compound	symmetry	case	lab value	functional	remark	result
Fe2CoPt2Ni3	Pmmm	16 GPa	-	AM05	-	density of states N(E) averaged over approximately E_F ± 0.2 eV 0.729 states/eV per atom; spin polarisation in the vicinity of the Fermi level -39.19 %; largest atomic spin magnetic moment 2.845 Bohr magnetons
alpha-nickel molybdate	-	(100) biaxial strain, ε_∥ = +2.4%, ε_⊥ = 0	unstrained NiMoO4 (C2/m): ordered moment 1.45 μB (for Ni, 1.5 K, neutron powder diffraction)	r2SCAN+rVV10	-	largest atomic spin magnetic moment 1.677 Bohr magnetons; ΔE vs. the undeformed cell 13.98 meV per atom; direction-averaged in-plane stress σ_ip (positive for tension) 7.299 GPa
silver cyanide (AgCN)	P6mm	-	-	MGGAC	-	hole eff. mass (directional harmonic avg.) 1.326 mₑ; optical transition energy (median) 6.941 eV
C10H14O4Pt	P-1	+0.5% equibiaxial strain in (001)	-	rVV10	-	ΔE vs. the undeformed cell 0.036 meV per atom; direction-averaged in-plane stress σ_ip (positive for tension) 0.118 GPa
CrRuIrGa	R3m	+2% strain applied along the [1-100] axis	-	r²SCAN	doubtful: the average over energy may be far from the value at the Fermi level itself, and can even change the other way	density of states N(E) averaged over approximately E_F ± 0.4 eV 0.276 states/eV per atom
Co2PtNi3	P3m1	-	-	r²SCAN	-	theoretical energy gap 0.0 eV
C12H12Te4	C2/m	at 4.5 GPa	-	HSE06+D3	-	theoretical smallest valence-to-conduction band gap at the same k-point 0.805 eV
SbTl3	Pm-3m	-	-	MACE-MPA-0 (machine-learned potential)	-	maximum zone-centre vibrational frequency of the computational cell 69.98 cm^-1
Li2CuSbS4	Pc	+2% biaxial strain in the (001) plane, other dimensions held	-	GGA-PBEsol	-	optical transition energy (median) 3.932 eV; ΔE vs. the undeformed cell 4.341 meV per atom; direction-averaged in-plane stress σ_ip (positive for tension) 1.771 GPa
hafnium pentatelluride (HfTe5)	Cmcm	+3% [001] uniaxial strain, lateral dimensions fixed	-	r2SCAN+D3(BJ)	doubtful	ΔE vs. the undeformed cell 5.990 meV per atom
CoSnBi	R-3m	-	-	r2SCAN+D3(BJ)	-	density of states N(E) averaged over approximately E_F ± 0.2 eV 0.586 states/eV per atom
InGa3BAs5	R3m	at 6 GPa	-	GGA-PBEsol	doubtful: the average over energy may be far from the value at the Fermi level itself, and can even change the other way	density of states N(E) averaged over approximately E_F ± 0.2 eV 0.038 states/eV per atom